Al2NiCu2 [I4/mmm] was studied in MACE-MPA-0 (machine-learned potential), where its cell volume per atom equals 12.4 A^3/atom. Within SevenNet-l3i5 (machine-learned potential), Al2Ga2S5Se [C2] (+0.75% biaxial strain in the (001) plane) is found to have a cell volume per atom of 18.9 A^3/atom. Within DFT (PBEsol), Rb2ReCl6 [Fm-3m] is found to have a cell volume per atom of 27.2 A^3/atom. Y4RuNi3 [No. 139] (-0.75% biaxial strain in the (001) plane) was studied in SevenNet-0 (machine-learned potential), where its cell volume per atom equals 19.5 A^3/atom. Within HSE06 hybrid DFT, Ba5Bi2OSe [No. 123] is found to have a cell volume per atom of 37.9 A^3/atom. FeCoPBr [No. 25] was studied in DFT-LDA, where its cell volume per atom equals 15.9 A^3/atom. C8H9NTe [No. 2] was studied in HSE06+D3, where its cell volume per atom equals 11.2 A^3/atom. CdZn6Se7 [R3m] (+0.75% biaxial strain in the (0001) plane) was studied in DFT (PBEsol), where its cell volume per atom equals 23.3 A^3/atom. Within HSE06 hybrid DFT, Sr2MgPb3 [No. 8] is found to have a cell volume per atom of 32.7 A^3/atom. Within r2SCAN meta-GGA, La5Si4 [No. 12] is found to have a cell volume per atom of 27.1 A^3/atom. Measurements on La5Si4 (P41212) find a volume of 27.78 Å³/atom (diffraction). Within SevenNet-0 (machine-learned potential), Ag2HgSnS3Se [No. 7] is found to have a cell volume per atom of 27.0 A^3/atom. NbW2S3Te3 [Cm] (+1.2% biaxial strain in the (100) plane) was studied in rVV10, where its cell volume per atom equals 23.8 A^3/atom. Sn3Cd3STe5 [No. 8] was studied in PET-OMAD-S (machine-learned potential), where its cell volume per atom equals 27.8 A^3/atom. CaGe2O5 [No. 2] (-0.75% biaxial strain in the (001) plane) was studied in DFT (PBEsol), where its cell volume per atom equals 11.3 A^3/atom. Experimentally, unstrained CaGe2O5 (P-1) has a volume of 11.35 Å³/atom (diffraction). Within SevenNet-0 (machine-learned potential), Mg2Mn2S3Se [No. 12] is found to have a cell volume per atom of 18.2 A^3/atom. Cr5Fe [No. 65] was studied in PET-OMat-S (machine-learned potential), where its cell volume per atom equals 11.5 A^3/atom. BaCaScTiO6 [No. 216] was studied in SevenNet-l3i5 (machine-learned potential), where its cell volume per atom equals 13.4 A^3/atom. Within HSE06 hybrid DFT, Mg3Cd2ZnTe6 [P-4m2] is found to have a cell volume per atom of 33.4 A^3/atom. La2Cu2Se5 [P42/m] was studied in HSE06 hybrid DFT, where its cell volume per atom equals 25.3 A^3/atom. TiNb4N5 [C2/m] (at 3 GPa) was studied in r2SCAN meta-GGA, where its cell volume per atom equals 10.4 A^3/atom. B27 iron monoboride was studied in SevenNet-0 (machine-learned potential), where its cell volume per atom equals 8.0 A^3/atom. In experiments on FeB (Pnma), the volume is 8.23 Å³/atom (300 K, diffraction). Within DFT (PBEsol), BaSrGa6AlIn [No. 44] (+2% biaxial strain in the (010) plane) is found to have a cell volume per atom of 23.1 A^3/atom. Nb3Si2 [No. 127] was studied in DFT (PBEsol), where its cell volume per atom equals 15.6 A^3/atom. In4Bi [Cmce] was studied in DFT (PBEsol), where its cell volume per atom equals 29.0 A^3/atom. Within MACE-MPA-0 (machine-learned potential), β-silver bismuth selenide (at 1.5 GPa) is found to have a cell volume per atom of 24.7 A^3/atom. Measurements on AgBiSe2 (R-3m) at ambient pressure find a volume of 24.77 Å³/atom (diffraction). SrCrF4 [No. 140] (no spin) was studied in r2SCAN meta-GGA, where its cell volume per atom equals 14.5 A^3/atom. In the lab, SrCrF4 (I4/mcm) shows a volume of 14.64 Å³/atom (diffraction). Within r2SCAN meta-GGA, AuAgSn4 [No. 166] is found to have a cell volume per atom of 25.4 A^3/atom. AgIn2AsSe2 [No. 119] was studied in MS2, where its cell volume per atom equals 28.0 A^3/atom. Within WC, BiTe (bismuth monotelluride) [No. 225] (+1.5% biaxial strain in the (001) plane) is found to have a cell volume per atom of 33.5 A^3/atom. As measured, unstrained BiTe (Fm-3m) has a volume of 33.85 Å³/atom (diffraction). C18H4Cl4As4S4 [No. 2] was studied in r2SCAN+D3(BJ), where its cell volume per atom equals 15.9 A^3/atom. Within r2SCAN meta-GGA, Ba4Hg2AsP3 [No. 1] (Cm order with 44% unlike pairs) is found to have a cell volume per atom of 31.4 A^3/atom. KHCl2 [R-3m] was studied in DFT-LDA, where its cell volume per atom equals 27.8 A^3/atom.